rhombohedral N2 Sn1 Zn1 [R3m]
functional: vdW-DF-cx
volume: 14 Å³/atom

orthorhombic B2 Ti1 Zr1 [Amm2]
functional: r²SCAN
volume: 12 Å³/atom

tetragonal Ga3 Ru1 [P42/mnm]
functional: GGA-PBEsol
volume: 17 Å³/atom
measured: volume 17.56 Å³/atom (diffraction)

trigonal N5 Nb1 Ta3 V1 [P3m1]
functional: MACE-MPA-0 (machine-learned potential)
volume: 11 Å³/atom

orthorhombic Mg3 O4 Zn1 [Pmm2], at 4 GPa
functional: PET-OMat-S (machine-learned potential)
volume: 11 Å³/atom

tetragonal Al6 Co3 Ni1 Ti2 [I4mm]
functional: HISS
volume: 13 Å³/atom

orthorhombic Ba1 Ca1 Cd1 P2 [Cmc21]
functional: GGA-PBEsol
volume: 26 Å³/atom

orthorhombic Ga1 Ir1 S1 [Pmn21]
functional: GAM
volume: 17 Å³/atom

Hg2Cd3S3Te2 [R3m]
functional: GGA-PBEsol
volume: 28 Å³/atom

trigonal C1 Ga2 N1 Sc4 [P-3m1]
functional: GGA-PBEsol
volume: 16 Å³/atom

monoclinic K2 Te5 [C2/m]
functional: GGA-PBEsol
volume: 36 Å³/atom

rhombohedral Al1 B1 Ga2 P4 [R3m]
functional: r²SCAN
volume: 18 Å³/atom

monoclinic Cu1 Ga6 Ti3 Zn2 [C2/m]
functional: SOGGA11
volume: 16 Å³/atom

rhombohedral S1 Zn1 [R3m], +4.5% biaxial strain in the (0001) plane
functional: DFT-LDA
volume: 20 Å³/atom
measured: unstrained S1 Zn1 (10-layer polytype, P63mc): volume 19.76 Å³/atom (diffraction)

tetragonal Al2 Pd1 V1 [P4/mmm]
functional: HSE
volume: 14 Å³/atom

orthorhombic Bi1 Li2 Rb4 Sb1 [Amm2]
functional: SevenNet-0+D3(BJ) (machine-learned potential)
volume: 39 Å³/atom

BiInO3 [Pna21]
functional: r²SCAN
volume: 14 Å³/atom
measured: volume 13.99 Å³/atom (diffraction)

orthorhombic Al1 As2 Ga3 P2 [Cmm2]
functional: r²SCAN
volume: 22 Å³/atom

trigonal Hf1 Mo3 S6 Te2 [P3m1]
functional: BEEF-vdW
volume: 22 Å³/atom

monoclinic Mn1 Nb2 O6 [C2/m]
functional: r²SCAN
volume: 13 Å³/atom
measured: Mn1 Nb2 O6 (Pbcn): volume 11.73 Å³/atom (diffraction)

trigonal Cl1 Fe1 Na1 O6 [P312]
functional: r²SCAN
volume: 11 Å³/atom

cubic Al1 Pt1 V6 [Pm-3]
functional: GGA-PBEsol
volume: 13 Å³/atom

LuAuO2 [R-3m]
functional: HSE
volume: 16 Å³/atom

rhombohedral Fe2 Mg1 Pb2 S5 [R3m]
functional: GGA-PBEsol
volume: 19 Å³/atom

Li4NF [R-3m]
functional: GGA-PBEsol
volume: 10 Å³/atom

hexagonal Co1 Se1 [P63/mmc]
functional: GGA-PBEsol
volume: 14 Å³/atom
measured: volume 15.12 Å³/atom (diffraction)

tetragonal Ag4 Ca1 Mg2 Sr5 [I4/mmm]
functional: GGA-PBEsol
volume: 30 Å³/atom

monoclinic Ni1 V4 [C2/m]
functional: HSE
volume: 12 Å³/atom

cubic Mg2 S4 Si1 [Fd-3m]
functional: r²SCAN
volume: 19 Å³/atom

Hf3ZrSe8 [P2/m]
functional: r²SCAN
volume: 25 Å³/atom

rhombohedral Cd1 Hg4 Mg2 S7 [R3m]
functional: PET-MAD-S 1.6+D3(BJ) (machine-learned potential)
volume: 25 Å³/atom

tetragonal Al3 As1 P2 [I-4m2], +3% biaxial strain in the (001) plane
functional: DFT-LDA
volume: 21 Å³/atom